Computed values

According to PBE, Sr2ZrHfO6 in C2/m has an average nearest-neighbor distance at the 6-coordinate Hf site of 2.100 Å. At the PBEsol level, InOOH-type HScO2 shows a volume per atom of 9.3 Å³ per atom. According to PBEsol, NbCo2 in Fd-3m has a volume per atom of 12.2 Å³ per atom. Experiment gives NbCo2 (Fd-3m) a volume of 12.95 Å³/atom (diffraction). At the MACE-MPA-0 (machine-learned potential) level, Pb2HfTaO6 in P4/mmm (remark: without LO-TO splitting) shows an ω_max(Γ) of 612 cm-1. At the SevenNet-0 (machine-learned potential) level, LaScHf2O7 in Immm (C2-ordered, unlike-pair fraction 67%) (remark: doubtful: the cells may differ in a second way, such as a distortion that only some of them made, so their differences needn't come from the stated change) shows a modulus of rigidity (Hill average) of 62.75 GPa, a Hill-averaged Young's modulus of 165.9 GPa, a maximum zone-centre vibrational frequency of the computational cell of 669.6 cm-1 and a relative energy vs. the C2 ordering with 100% heteroatomic pairs of -30.69 meV/atom. At the MACE-MPA-0+D3(BJ) (machine-learned potential) level, In8Te2Se5S in Pm shows a formation energy per atom of -0.45 eV atom⁻¹. At the LDA level, WTiS2Te2 in P-6m2 shows a volume per atom of 20.4 Å³ per atom. According to LDA, Hf2SnGeO8 in Immm (+2.4% uniaxial strain along [100]) has a computed bandgap energy of 1.60 eV. At the HSE06 level, wurtzite AlAs in P63mc shows a computed bandgap energy of 2.38 eV. Experimentally, AlAs (F-43m) has a band gap of 2.16 eV. According to PBEsol, Ge5SiN8 in I-4 (+2.4% biaxial strain in the (001) plane, other dimensions held) has a me* of 0.22 mₑ. According to WC, TaNb3N4 in Pmm2 has a directional harmonic mean hole mass ⟨1/mh*⟩⁻¹ of 0.831 mₑ. At the PET-OMAD-S (machine-learned potential) level, magnesium monoxide shows a bulk modulus of 163 GPa. Measurements on it find a bulk modulus of 161.6 GPa (rocksalt, single crystal, ultrasonic resonance). At the PBEsol level, a 2D slab of RuNiCl6 (under an in-plane biaxial strain of -0.5%) (remark: without LO-TO splitting) shows an ω_max(Γ) of 333 cm-1. At the PBE level, a sheet of MoSeTe (remark: doubtful) shows an ionization potential of 4.78 eV. According to PBE, B2 CoGa in Pm-3m (on the lattice of CoAl) (remark: without LO-TO splitting) has an ω_max(Γ) of 246 cm-1. At the vdW-DF-C09 level, Ti6AgAu in P4/mmm (P4/mmm order with 33% unlike pairs) (remark: doubtful: it includes the strain energy of another functional's geometry) shows a relative energy vs. Fm-3m ordering of 1.235 meV/atom. According to r2SCAN, ScPb2BiO6 in Fm-3m (remark: without LO-TO splitting) has an ω_max(Γ) of 764 cm-1. At the PBEsol level, Co6PtNi in P-6m2 (uniaxially strained by +2% along [11-20], zero transverse strain) (remark: doubtful) shows an elastic strain energy of 4.758 meV/atom. At the PBE level, In5GaSb6 in P3m1 shows a formation energy per atom of -0.11 eV atom⁻¹. According to PET-OMat-S (machine-learned potential), Nb4C3Hf in P6_3/mmc has a formation energy per atom of -0.45 eV atom⁻¹. At the PBE level, Ba2CaMoO6 in Fm-3m (-3% (001) biaxial strain) shows a volume per atom of 14.5 Å³ per atom. When unstrained Ba2CaMoO6 (Fm-3m) is measured, the volume is 14.71 Å³/atom (diffraction). At the optB88-vdW level, TiO2 in P42/nmc shows a computed bandgap energy of 2.42 eV. Experiment gives TiO2 (anatase, I41/amd) a band gap of 3.2 eV (bulk). According to RPBE, LuYTa2O8 in C2 has a me* of 1.48 mₑ. According to PET-OMat-S (machine-learned potential), RuAl2Co in Fm-3m (at 5 GPa) has a volume per atom of 12.3 Å³ per atom. According to PBEsol, Ge2Si in Imma (applied [001]–[100] shear of +2.25%) (remark: doubtful: the gap is so narrow that the bands may be inverted) has a directional harmonic mean hole mass ⟨1/mh*⟩⁻¹ of 0.114 mₑ. At the SevenNet-l3i5 (machine-learned potential) level, Tl2SbBi in P-4m2 (remark: without LO-TO splitting) shows an ω_max(Γ) of 109 cm-1. According to r2SCAN, wurtzite BP in P63mc (at 2.5 GPa) has an εs of 8.8. Measurements on BP (cubic, F-43m) at ambient pressure find a static permittivity of 11 (298 K). According to PBE, Sr2HfRuO6 in P4/mmm has a density of states within about 0.2 eV of the Fermi energy of 0.233 states/eV per atom, a spin polarization ratio near the Fermi energy of -71.77 % and a max. atomic spin moment ms of 1.401 μB. At the PBE+D4 level, Mg7Li in P-6m2 (-0.5% (0001) biaxial strain) shows a computed bandgap energy of 0.00 eV. According to LDA, CoAl7 in Pmmm has a density of states within about 0.2 eV of the Fermi energy of 0.340 states/eV per atom. At the PBE level, LuYAl2O6 in P4/mmm shows a volume per atom of 10.1 Å³ per atom. At the PBE level, CdHgS2 in R3m (remark: doubtful: it includes the strain energy of another functional's geometry) shows a formation energy per atom of -0.36 eV atom⁻¹.